Simulation summary

spinel Mg₂GeO₄, -1% biaxial strain parallel to (001)
functional: r2SCAN
density: 4.439 g/cm³
mean distance to the nearest neighbour: 1.854 Å
shortest distance from Ge to its first shell of neighbours: 1.777 Å
longest distance from Ge to its first shell of neighbours: 1.777 Å
strain normal to the (001) plane: 0.805 %
expt.: unstrained Mg2GeO4 (spinel, Fd-3m): density = 4.389 g/cm³ (single crystal, 298 K)

orthorhombic NbTiSi (Fmmm)
functional: r2SCAN
density: 5.885 g/cm³
mean distance to the nearest neighbour: 2.595 Å
lattice constant a: 5.025 Å
lattice constant b: 8.664 Å
lattice constant c: 8.754 Å
mean distance from the Nb site to its 15 nearest neighbours: 3.009 Å

orthorhombic CSi₃ (Cmcm)
functional: r2SCAN
density: 2.688 g/cm³
mean distance to the nearest neighbour: 1.934 Å
lattice constant a: 7.054 Å
lattice constant b: 9.916 Å
lattice constant c: 3.400 Å
mean distance from the C site to its 4 nearest neighbours: 1.952 Å

rhombohedral BiGaSb₂S₆ (R3m)
functional: r2SCAN+D3(BJ)
density: 5.107 g/cm³
mean distance to the nearest neighbour: 2.638 Å
lattice constant a: 3.825 Å
lattice constant c: 55.02 Å
mean distance from the Ga site to its 6 nearest neighbours: 2.579 Å

trigonal KLiGeF₆ (P312)
functional: r2SCAN
density: 2.998 g/cm³
mean distance to the nearest neighbour: 1.922 Å
lattice constant a: 5.108 Å
lattice constant c: 5.702 Å
mean distance from the K site to its 6 nearest neighbours: 2.640 Å

tetragonal YCoSi (P4/nmm)
functional: r2SCAN
density: 5.615 g/cm³
mean distance to the nearest neighbour: 2.513 Å
lattice constant a: 3.900 Å
lattice constant c: 6.841 Å
mean distance from the Co site to its 4 nearest neighbours: 2.313 Å

cubic MgO (Fm3̄m), +1% uniaxial deformation along [001]
functional: r2SCAN
density: 3.607 g/cm³
mean distance to the nearest neighbour: 2.093 Å
shortest distance from O to its first shell of neighbours: 2.093 Å
longest distance from O to its first shell of neighbours: 2.118 Å
mean transverse strain: -0.226 %
expt.: unstrained MgO (magnesia, Fm-3m): density = 3.58 g/cm³

TaP (P-62m)
functional: r2SCAN
density: 9.853 g/cm³
mean distance to the nearest neighbour: 2.429 Å
lattice constant a: 6.191 Å
lattice constant c: 3.228 Å
mean distance from the P site to its 5 nearest neighbours: 2.486 Å
expt.: TaP (I41md): density = 11.1 g/cm³ (given as specific gravity)

orthorhombic CdPb₃TeSSe₂ (Amm2)
functional: r2SCAN
density: 7.289 g/cm³
mean distance to the nearest neighbour: 2.814 Å
lattice constant a: 6.006 Å
lattice constant b: 8.766 Å
lattice constant c: 9.101 Å
mean distance from the Pb site to its 4 nearest neighbours: 2.987 Å

SnSi7 (Pmm2)
functional: PBEsol
density: 3.038 g/cm³
mean distance to the nearest neighbour: 2.377 Å
lattice constant a: 3.933 Å
lattice constant b: 7.879 Å
lattice constant c: 5.561 Å
mean distance from the Sn site to its 4 nearest neighbours: 2.550 Å

orthorhombic Li₂MgIr₃Ni₃Ga₃ (Imm2)
functional: r2SCAN
density: 11.05 g/cm³
mean distance to the nearest neighbour: 2.506 Å
lattice constant a: 4.139 Å
lattice constant b: 12.41 Å
lattice constant c: 5.853 Å
mean distance from Mg to its 8 nearest neighbours: 2.571 Å

orthorhombic PN₂F₅ (Immm)
functional: r2SCAN+D3(BJ)
density: 2.176 g/cm³
mean distance to the nearest neighbour: 1.473 Å
lattice constant a: 3.580 Å
lattice constant b: 7.917 Å
lattice constant c: 8.292 Å
mean distance from the P site to its 6 nearest neighbours: 1.638 Å

SnB2ZrS3O3 (P1)
functional: r2SCAN
density: 3.473 g/cm³
mean distance to the nearest neighbour: 1.689 Å
lattice constant a: 5.532 Å
lattice constant b: 5.726 Å
lattice constant c: 6.926 Å
mean distance from the Sn site to its 6 nearest neighbours: 3.048 Å

B1 ZnO
functional: PBEsol
density: 6.923 g/cm³
mean distance to the nearest neighbour: 2.137 Å
lattice constant a: 4.274 Å
shortest distance from Zn to another atom: 2.137 Å
expt.: density = 6.91 g/cm³ (rock salt), a = 4.275 Å (rocksalt, high-pressure phase, zero-pressure cell, X-ray diffraction)

tetragonal CsRbMgSe₂ (I4̄m2)
functional: HSE06
density: 3.467 g/cm³
mean distance to the nearest neighbour: 3.224 Å
lattice constant a: 4.993 Å
lattice constant c: 15.39 Å
mean distance from the Rb site to its 4 nearest neighbours: 2.990 Å

orthorhombic LaPt₂ZnAg (F222)
functional: r2SCAN
density: 11.59 g/cm³
mean distance to the nearest neighbour: 2.776 Å
mean distance from Zn to its 8 nearest neighbours: 2.763 Å
mean distance from Ag to its 8 nearest neighbours: 2.763 Å

monoclinic MgGeP₂O₈ (C2/m)
functional: r2SCAN
density: 3.796 g/cm³
mean distance to the nearest neighbour: 1.591 Å
lattice constant a: 7.676 Å
lattice constant b: 5.141 Å
lattice constant c: 6.362 Å
β of the conventional cell: 91.10 °

double perovskite Cs₂AgTlCl₆
functional: r2SCAN
density: 4.400 g/cm³
mean distance to the nearest neighbour: 2.856 Å
lattice constant a: 10.61 Å
mean distance from Cl to its 2 nearest neighbours: 2.652 Å
expt.: a = 10.55 Å

CdBe3Se3Te (R3m)
functional: HSE06
density: 4.950 g/cm³
mean distance to the nearest neighbour: 2.343 Å
lattice constant a: 7.836 Å
lattice constant c: 9.537 Å
mean distance from the Be site to its 4 nearest neighbours: 2.335 Å

hexagonal Na₂CO₃ (P6₃/mcm)
functional: HSE06
density: 2.673 g/cm³
mean distance to the nearest neighbour: 1.668 Å
lattice constant a: 5.021 Å
lattice constant c: 6.033 Å
mean distance from the Na site to its 6 nearest neighbours: 2.421 Å
expt.: Na2CO3 (C2/m): density = 2.53 g/cm³ (293 to 298 K)

rhombohedral Hg₇S₅Se₂ (R3m)
functional: PBEsol
density: 7.763 g/cm³
mean distance to the nearest neighbour: 2.564 Å
lattice constant a: 4.204 Å
lattice constant c: 72.23 Å
mean distance from the Hg site to its 4 nearest neighbours: 2.577 Å

hexagonal SrPd₅ (P6/mmm)
functional: r2SCAN
density: 9.242 g/cm³
mean distance to the nearest neighbour: 2.765 Å
lattice constant a: 5.413 Å
lattice constant c: 4.388 Å
mean distance from Pd to its 6 nearest neighbours: 2.696 Å
expt.: density = 9.266 g/cm³ (Cu5Ca type), a = 5.411, c = 4.416 Å (Cu5Ca type, X-ray diffraction)

tetragonal Nb₂Ru (P4/mmm)
functional: r2SCAN
density: 9.623 g/cm³
mean distance to the nearest neighbour: 2.762 Å
lattice constant a: 3.207 Å
lattice constant c: 9.628 Å
mean distance from the Nb site to its 8 nearest neighbours: 2.781 Å

rhombohedral NaPS₂ (R3m)
functional: HSE06
density: 2.657 g/cm³
mean distance to the nearest neighbour: 2.559 Å
lattice constant a: 3.572 Å
lattice constant c: 20.03 Å
mean distance from the P site to its 6 nearest neighbours: 2.460 Å

orthorhombic VZn₃ (Fmmm)
functional: PBEsol
density: 7.460 g/cm³
mean distance to the nearest neighbour: 2.614 Å
mean distance from Zn to its 12 nearest neighbours: 2.747 Å

tetragonal AlPd₂ (I4/mmm)
functional: r2SCAN
density: 9.254 g/cm³
mean distance to the nearest neighbour: 2.562 Å
lattice constant a: 2.944 Å
lattice constant c: 9.933 Å
mean distance from the Pd site to its 14 nearest neighbours: 2.855 Å
expt.: AlPd2 (Pnma): density = 9.339 g/cm³ (X-ray)

cubic TaNi₂Sn (Fm3̄m)
functional: r2SCAN
density: 11.99 g/cm³
mean distance to the nearest neighbour: 2.657 Å
lattice constant a: 6.136 Å
mean distance from the Ta site to its 8 nearest neighbours: 2.657 Å

orthorhombic YAuSSe (Cmm2)
functional: HSE06
density: 7.222 g/cm³
mean distance to the nearest neighbour: 2.660 Å
lattice constant a: 8.969 Å
lattice constant b: 9.385 Å
lattice constant c: 4.337 Å
mean distance from the Au site to its 4 nearest neighbours: 2.640 Å

monoclinic Mg₃ZnO₂S₂ (C2)
functional: HSE06
density: 3.020 g/cm³
mean distance to the nearest neighbour: 2.081 Å
lattice constant a: 10.95 Å
lattice constant b: 5.149 Å
lattice constant c: 5.136 Å
β of the conventional cell: 117.1 °

orthorhombic BiSb₃S₄O₄ (Amm2)
functional: r2SCAN
density: 5.937 g/cm³
mean distance to the nearest neighbour: 2.185 Å
lattice constant a: 5.442 Å
lattice constant b: 5.444 Å
lattice constant c: 14.47 Å
mean distance from Bi to its 4 nearest neighbours: 2.417 Å

monoclinic InAlGaAs₂Sb (Cm)
functional: r2SCAN
density: 4.990 g/cm³
mean distance to the nearest neighbour: 2.538 Å
lattice constant a: 18.46 Å
lattice constant b: 4.227 Å
lattice constant c: 8.478 Å
β of the conventional cell: 103.6 °

LiInTe2 (R-3m)
functional: r2SCAN
density: 5.697 g/cm³
mean distance to the nearest neighbour: 3.004 Å
lattice constant a: 4.236 Å
mean distance from the In site to its 6 nearest neighbours: 2.990 Å
expt.: LiInTe2 (tetragonal, I-42d): density = 4.87 g/cm³